Simulation summary

compound & space group & lab value & functional & atomic volume [Å³/atom] \\
\hline
SrAuSiH & P3m1, #156 & - & DFT-r2SCAN & 18 \\
ZrMo$_{3}$Tc$_{4}$ & Im$\bar{3}$m, #229 & - & DFT-r2SCAN & 16 \\
tantalum carbosulfide & P6$_{3}$/mmc, #194 & - & r2SCAN+rVV10 & 17 \\
Mg$_{9}$Pd$_{2}$Pb & P4/mmm, #123 & - & DFT-r2SCAN & 21 \\
BaPt2 & Fd-3m & - & DFT-PBEsol & 21 \\
CsBiHgSe$_{3}$ & Cmcm, #63 & - & r2SCAN+rVV10 & 32 \\
Li$_{4}$Sr$_{3}$Sb$_{4}$ & Immm, #71 & volume 26.35 Å³/atom (diffraction) & r2SCAN+rVV10 & 26 \\
CaYCdIn & F$\bar{4}$3m, #216 & - & DFT-PBEsol & 26 \\
RaBaCu$_{4}$As$_{4}$ & P4mm, #99 & - & DFT-r2SCAN & 20 \\
Ta$_3$CsTe$_3$ & Cmcm, #63 & - & r2SCAN+rVV10 & 33 \\
NH4AgCl4 & P-4 & - & r2SCAN+rVV10 & 18 \\
Sc4Se4S & I4/m & - & DFT-r2SCAN & 22 \\
LiCaCu$_{2}$As$_{2}$ & P$\bar{3}$m1, #164 & - & DFT-r2SCAN & 17 \\
HfZrN2 & P63/mmc & - & DFT-r2SCAN & 12 \\
Bi$_{2}$O$_{2}$BrCl$_{3}$ & Cm, #8 & - & DFT-r2SCAN & 23 \\
Sr3BiO & Pm-3m & - & DFT-PBE & 28 \\
TiVGe & P4/nmm, #129 & - & DFT-r2SCAN & 15 \\
K$_{2}$Zn$_{2}$BiP & Pmm2, #25 & - & r2SCAN+rVV10 & 28 \\
CsPd$_{2}$Si$_{2}$ & I4/mmm, #139 & - & DFT-r2SCAN & 25 \\
CaPtRh$_{2}$O$_{6}$ & C2/m, #12 & - & DFT-r2SCAN & 13 \\
Na2Li2Cu4S5 & I-4m2 & - & r2SCAN+rVV10 & 16 \\
BaAl2F8 & C2/m & - & DFT-r2SCAN & 14 \\
NaTiON & Pbcm, #57 & - & DFT-r2SCAN & 13 \\
Rb$_{2}$CaTiO$_{4}$ & I$\bar{4}$, #82 & - & DFT-r2SCAN & 19 \\